Crystal & Space group & Theory & Volume [Å³ per atom] & experiment \\
\hline
orthorhombic Ag3PSe4 & Pmn21, No. 31 & HSE06 hybrid DFT & 25.3 & - \\
KBC6H2 & C2/m & r2SCAN meta-GGA & 14.1 & - \\
Ba3Cu(PF6)8 & Amm2 & HSE06+D3 & 15.3 & - \\
MgRhGa2 & P21/c & r2SCAN meta-GGA & 16.2 & - \\
rhombohedral K3HgRu4O12 (potassium mercury ruthenium oxide) & R3, No. 146 & r2SCAN meta-GGA & 14.4 & - \\
monoclinic Li2YSiN3 & C2/m, No. 12 & r2SCAN meta-GGA & 12.1 & - \\
orthorhombic OsSbS & Pbca, No. 61 & r2SCAN+rVV10 & 18.2 & - \\
cubic silicon carbide (SiC) & Pm-3n, No. 223 & r2SCAN+rVV10 & 12.5 & SiC (R3m): volume 10.33 Å³/atom (diffraction) \\
orthorhombic Hf3ReSi3 (hafnium rhenium silicide) & Cmcm, No. 63 & r2SCAN meta-GGA & 16.6 & - \\
monoclinic Ni30OsSi9 (nickel osmium silicide) & Cm, No. 8 & r2SCAN meta-GGA & 10.6 & - \\
tetragonal W2MoN3 (tungsten molybdenum nitride) & P4mm, No. 99 & r2SCAN meta-GGA & 11.5 & - \\
monoclinic La47Ni15CuC (lanthanum nickel copper carbide) & Cm, No. 8 & r2SCAN meta-GGA & 29.8 & - \\
hexagonal NaYPt6Ag2B2 & P6/mmm, No. 191 & r2SCAN meta-GGA & 16.6 & - \\
monoclinic LuCuMg2W4O16 & P2/c, No. 13 & HSE06 hybrid DFT & 11.6 & - \\
orthorhombic AgPaO3 (silver protactinium oxide) & Pnma, No. 62 & HSE06 hybrid DFT & 14.8 & - \\
trigonal Ba9Bi2S6 (barium bismuth sulfide) & P-31m, No. 162 & r2SCAN+rVV10 & 38.4 & - \\
orthorhombic CuMg2BS4 & Pmn21, No. 31 & r2SCAN meta-GGA & 18.2 & - \\
tetragonal ZnGaAlSiAs4 & P-421m, No. 113 & HSE06 hybrid DFT & 22.3 & - \\
cubic intermetallic Ba2La2Bi3 & P213, No. 198 & r2SCAN+rVV10 & 37.9 & - \\
tetragonal Cs2SrSnO4 (cesium strontium tin oxide) & I-4, No. 82 & HSE06 hybrid DFT & 23.9 & - \\
trigonal STGS (Sr3Ga3TaSi2O14) & P321, No. 150 & HSE06 hybrid DFT & 13.3 & volume 13.15 Å³/atom (diffraction) \\
cubic silver(I) sulfide (Ag2S) & Fd-3m, No. 227 & r2SCAN meta-GGA & 20.2 & Ag2S (P21/c): volume 18.93 Å³/atom (diffraction) \\
tetragonal LiCuO2 (lithium copper oxide) & I41/amd, No. 141 & r2SCAN+U+rVV10 & 8.9 & - \\
cubic intermetallic Ca2Pt & Fd-3m, No. 227 & r2SCAN+rVV10 & 31.6 & - \\